Simulation summary

## Al3 N4 Y1 in Pmmm
PBEsol results
mass density: 4.677 g cm⁻³
⟨d_NN⟩: 2.074 Å
a-axis lattice constant: 2.996 Å
lattice constant b: 4.427 Å
unit-cell edge length c: 6.047 Å
Al-site bond length averaged over the 6 nearest neighbours: 2.128 Å

## B1 Ga3 In4 N8 in Pm
RPBE results
reciprocal of the direction-averaged inverse hole effective mass: 0.164 mₑ

## Br1 Co2 N1 in P-4m2
r2SCAN results
Fermi-surface average of v_F: 1.564 10⁵ m/s

## AgCu2In in F-43m
PBEsol results
wavenumber of the lowest-lying optical phonon at the Brillouin zone centre (negative if imaginary): 115.8 cm^-1

## S1 Zn1 in P6₃mc, started as P63mc (form 1)
PBE0@PBE results
calculated band gap: 4.2 eV
experiment: S1 Zn1 (phase not stated): band gap = 3.68 eV (300 K, direct)

## Ag2 Al3 Co1 in P3m1
EAM (force field) results
remark: doubtful: it relaxed to a cell whose proportions differ from the given one's by over 8%
wavenumber of the lowest-lying optical phonon at the Brillouin zone centre (negative if imaginary): 41.07 cm^-1

## N1 Zr1 in P6₃/mmc, started as P63/mmc
PBEsol results
remark: doubtful
Fermi-surface average of v_F: 4.744 10⁵ m/s

## B2 Mg1 in P6/mmm, on the lattice of HoB2
PBE results
⟨d_NN⟩: 2.154 Å
Mg-site bond length averaged over the 12 nearest neighbours: 2.696 Å

## Hf1 S2, sheet, +0.75% uniaxial strain in its plane, at right angles to a shortest lattice vector
HSE06 results
calculated band gap: 2.0 eV

## Ba1 Ca1 O6 Ti2 in P4/mmm
PBE results
mass density: 4.932 g cm⁻³
⟨d_NN⟩: 2.140 Å
a-axis lattice constant: 5.609 Å
unit-cell edge length c: 3.950 Å
Ca-site bond length averaged over the 12 nearest neighbours: 2.777 Å

## beta-quartz GeO₂ in P6₂22
r2SCAN results
calculated band gap: 3.9 eV
experiment: GeO2 (rutile, P42/mnm): band gap = 4.68 eV (10 K, optical absorption)

## Co1 Ge2 Pt1 in P2₁
LDA results
wavenumber of the lowest-lying optical phonon at the Brillouin zone centre (negative if imaginary): 63.65 cm^-1

## Cd1 Pb3 Se1 Te3 in Pmmm, -1.2% uniaxial strain along [010]
LDA results
σ (uniaxial, tension positive): -1.588 GPa

## h-BN in P6₃/mmc, +1.5% uniaxial strain along [1-100], other dimensions held
GFN1-xTB (tight binding) results
remark: doubtful
reciprocal of the direction-averaged inverse hole effective mass: 1.270 mₑ

## Ge2 Te5 Y2 in P-3m1
r²SCAN+SOC results
reciprocal of the direction-averaged inverse hole effective mass: 0.417 mₑ

## calcite-type FeCO₃
LDA results
remark: not the ground state
maximum spin magnetic moment on a single atom: 3.467 μB
experiment: ordered moment = 5 μB (calcite type, for Fe, neutron diffraction)